cubic ScF3: theory against experiment

Bulk modulus: measured: 60 GPa (powder, high-pressure diffraction in silicone oil); 61 GPa (290 K, neutron powder diffraction) | calculated: BLYP 86.8 GPa; BEEF-vdW 84.9 GPa; PBEsol 96.74 GPa; LDA 107 GPa; HSEsol 103 GPa; rVV10 92.6 GPa; LAK 101 GPa; r2SCAN 99 GPa; HSE06 97.4 GPa; SCAN 103 GPa; AM05 93.3 GPa; RPBE 82 GPa; PBE 89.72 GPa; PBE0 97.5 GPa
Density: measured: 2.5 g/cm³; 2.53 g/cm³ (293 K) | calculated: r2SCAN+rVV10 2.6 g/cm³; r2SCAN 2.59 g/cm³; r2SCAN+D4 2.6 g/cm³; HSE06 2.58 g/cm³; PBE 2.52 g/cm³; PBEsol 2.593 g/cm³; PBE0 2.58 g/cm³
Cohesive energy: measured: 5.86 eV per atom (heats of formation) | calculated: diffusion Monte Carlo on cohesion (with LDA's fixed nodes) 5.92 eV/atom; r2SCAN+rVV10 5.99 eV/atom; r2SCAN 5.92 eV/atom; PBE 5.87 eV/atom